## As3 Ge1 Ir4 La2 (P-4m2)
DFT (r2SCAN) results
average volume per atom: 18.6 Å3/atom

## Ge1 Li1 Ni3 (Cmcm)
DFT (r2SCAN) results
average volume per atom: 10.9 Å3/atom

## La1 Na1 O8 Se2 (P-1)
DFT (r2SCAN) results
average volume per atom: 14.6 Å3/atom

## B1 Ba1 Bi1 F10 (Pnma)
DFT (r2SCAN) results
average volume per atom: 16.6 Å3/atom

## Al13 V1 (C2/m)
DFT (r2SCAN) results
average volume per atom: 16.0 Å3/atom

## Mg12 Pr1 (I4/mmm)
DFT (r2SCAN) results
average volume per atom: 24.0 Å3/atom
measured: volume = 24.59 Å³/atom (diffraction)

## S2 Te1 (Pbcn)
r2SCAN+rVV10 results
average volume per atom: 28.6 Å3/atom

## Be1 H1 O5 Pu1 (C2/c)
DFT (r2SCAN) results
average volume per atom: 12.0 Å3/atom

## Sr2Au4InAl3 (P-4m2)
DFT (r2SCAN) results
average volume per atom: 22.1 Å3/atom

## Au4 In1 Y5 (P4/mmm)
DFT (r2SCAN) results
average volume per atom: 23.8 Å3/atom

## Na3HfV2S6 (C2/m)
DFT (r2SCAN) results
average volume per atom: 18.8 Å3/atom

## Ba1 Bi1 Ca1 (I4/mmm)
r2SCAN+rVV10 results
average volume per atom: 38.9 Å3/atom